Compound & Space group & System & experimental value & Method & Remark & Result \\
\hline
Zn2Sn2Ge2P2BiAs & P1, no. 1 & 2 + 2 superlattice & - & DFT (r2SCAN) & - & N(E) within ~0.4 eV of EF 0.114 states/eV per atom \\
ruthenium carbide & P-6m2, no. 187 & - & - & DFT (r2SCAN) & - & N(E) within ~0.4 eV of EF 0.572 states/eV per atom \\
orthorhombic VIr & - & - & - & DFT (PBEsol) & - & N(E) within ~0.4 eV of EF 0.752 states/eV per atom \\
Mn3Co & Pmmn & - & - & HSE12 & - & N(E) within ~0.4 eV of EF 0.676 states/eV per atom \\
ZrPd2Zn & P63/mmc, no. 194 & - & - & MVS & - & N(E) within ~0.4 eV of EF 0.551 states/eV per atom \\
orthorhombic MnCoGe & - & - & ordered moment 3.54 μB (for Mn, 1.2 K, neutron powder diffraction) & DFT-LDA & - & N(E) within ~0.4 eV of EF 0.690 states/eV per atom; spin polarization P close to the Fermi level -23.54 %; max. atomic spin moment ms 2.942 μB \\
hcp Al & P63/mmc & - & Al (Fm-3m): shear modulus 26 GPa (bulk), Young's modulus 68.9 GPa (wire) & HISS & - & N(E) within ~0.4 eV of EF 0.357 states/eV per atom; Hill-averaged shear modulus GH 22.73 GPa; VRH Young's modulus 62.53 GPa; elastic stiffness constant C11 122.2 GPa; elastic stiffness constant C12 60.34 GPa; elastic stiffness constant C13 65.34 GPa \\
HfTaSi & Ima2 & - & - & DFT (r2SCAN) & - & N(E) within ~0.4 eV of EF 0.484 states/eV per atom \\
PtCoO2 & R-3m & - & - & vdW-DF3-opt2 & - & N(E) within ~0.4 eV of EF 0.225 states/eV per atom \\
Nb2Co & I4/mcm, no. 140 & - & - & DFT (r2SCAN) & - & N(E) within ~0.4 eV of EF 0.946 states/eV per atom \\
Nb3V3Ru2 & Amm2, no. 38 & 1 + 1 superlattice & - & DFT (PBEsol) & - & N(E) within ~0.4 eV of EF 0.732 states/eV per atom \\
CaAu2Sn2 & C2/m, no. 12 & - & - & r2SCAN+D3(BJ) & - & N(E) within ~0.4 eV of EF 0.341 states/eV per atom \\
RuNiPt4 & Amm2 & - & - & DFT (PBEsol) & - & N(E) within ~0.4 eV of EF 1.609 states/eV per atom; spin polarization P close to the Fermi level -14.36 %; max. atomic spin moment ms 0.683 μB \\
La4Au3Ga & Pmm2, no. 25 & - & - & hybrid DFT (HSE06) & - & N(E) within ~0.4 eV of EF 0.747 states/eV per atom \\
Sr2Au3Al4As & P-4m2, no. 115 & - & - & DFT-LDA & - & N(E) within ~0.4 eV of EF 0.444 states/eV per atom \\
PtMn4 & I4/m & - & - & DFT-LDA & not the ground state; doubtful & N(E) within ~0.4 eV of EF 1.466 states/eV per atom \\
Ca2PtRhSi2 & P-4m2 & 1 + 1 superlattice & - & DFT (PBEsol) & - & N(E) within ~0.4 eV of EF 0.532 states/eV per atom \\
palladium & Im-3m, no. 229 & - & - & r2SCAN-L & - & N(E) within ~0.4 eV of EF 1.301 states/eV per atom \\
BaLiAgGa & P21/m, no. 11 & 2 + 2 superlattice & - & DFT (r2SCAN) & - & N(E) within ~0.4 eV of EF 0.549 states/eV per atom \\
NbVSe4 & R3m & 2 + 2 superlattice & - & rev-vdW-DF2 & - & N(E) within ~0.4 eV of EF 0.608 states/eV per atom; spin polarization P close to the Fermi level -2.72 %; max. atomic spin moment ms 0.759 μB \\
Zr4FeCo & I422, no. 97 & - & - & DFT (PBEsol) & - & N(E) within ~0.4 eV of EF 1.097 states/eV per atom \\
HfTiInAl & P4mm, no. 99 & - & - & DFT (r2SCAN) & - & N(E) within ~0.4 eV of EF 0.703 states/eV per atom \\
SnGe4C & Cm & - & - & TASK & - & N(E) within ~0.4 eV of EF 0.085 states/eV per atom \\
palladium silicide & Fm-3m, no. 225 & - & - & AM05 & - & N(E) within ~0.4 eV of EF 0.475 states/eV per atom \\